Calculated properties

wurtzite ZnTe, neutral tellurium monovacancy (V_Te), 36-atom simulation cell
functional: PBE0@PBE
calculated widest band gap in the vicinity of the Fermi level: 3.150 eV
calculated ε(lowest unoccupied) − ε(highest occupied): 3.150 eV
experiment: ZnTe (P63mc): band gap = 2.3 eV (nanostructure, micro-photoluminescence of single nanowires at room temperature)

ordered Hf0.25Zr0.75O2 [Amm2]
functional: PBE
calculated widest band gap in the vicinity of the Fermi level: 4.157 eV
calculated ε(lowest unoccupied) − ε(highest occupied): 4.157 eV

ZnGa2Se4 [I-4], under +3% of biaxial strain in the (001) plane
functional: HSE06
calculated widest band gap in the vicinity of the Fermi level: 2.262 eV
calculated ε(lowest unoccupied) − ε(highest occupied): 2.262 eV
experiment: unstrained ZnGa2Se4 (I-4): band gap = 2.47 eV (powder, 295 K, diffuse reflectance)

ordered W0.5Mo0.5S0.5Te1.5 [P3m1]
functional: HSE06
calculated widest band gap in the vicinity of the Fermi level: 0.889 eV
calculated ε(lowest unoccupied) − ε(highest occupied): 0.889 eV

Ga6P5As [Pm], aluminum incorporated on the gallium sublattice (Al_Ga) (site 3 of 6), 1/12 substitution
functional: HSE06@PBE
remark: doubtful
calculated widest band gap in the vicinity of the Fermi level: 2.127 eV

ordered Sn0.2Si0.8C [I-4], neutral tin antisite on the carbon site (Sn_C) (next to 4 Si), 40-atom simulation cell
functional: r2SCAN
calculated widest band gap in the vicinity of the Fermi level: 1.020 eV
calculated ε(lowest unoccupied) − ε(highest occupied): 1.020 eV

ordered In0.5Al0.5P [P3m1]
functional: HSEsol
calculated widest band gap in the vicinity of the Fermi level: 2.119 eV
calculated ε(lowest unoccupied) − ε(highest occupied): 2.119 eV
experiment: In0.5Al0.5P (alloy, F-43m): smallest direct gap = 2.61 eV (film, 6e+17 carriers per cm³, p-type cladding layer in laser structure, photoreflectance)

Sb2Se2Te, neutral selenium monovacancy (V_Se) in a sheet, 35-atom simulation cell
functional: HSE03
calculated widest band gap in the vicinity of the Fermi level: 0.581 eV
calculated ε(lowest unoccupied) − ε(highest occupied): 0.581 eV

InYAl2N4 [P-42m], neutral aluminum antisite on the yttrium site (Al_Y), 32-atom simulation cell
functional: r2SCAN+rVV10
calculated widest band gap in the vicinity of the Fermi level: 1.651 eV
calculated ε(lowest unoccupied) − ε(highest occupied): 1.651 eV

ordered Sn1.5Si1.5N4 [P-6]
functional: mBJ
calculated widest band gap in the vicinity of the Fermi level: 2.532 eV
calculated ε(lowest unoccupied) − ε(highest occupied): 2.532 eV

Si5C4Ge [I-4], Sn substituting for Si (4-fold site), 1 in 20
functional: HSE06@PBE
calculated widest band gap in the vicinity of the Fermi level: 1.670 eV
calculated ε(lowest unoccupied) − ε(highest occupied): 1.670 eV

SnSi5C6 [P3m1]
functional: PBEsol+D3
calculated widest band gap in the vicinity of the Fermi level: 0.785 eV
calculated ε(lowest unoccupied) − ε(highest occupied): 0.785 eV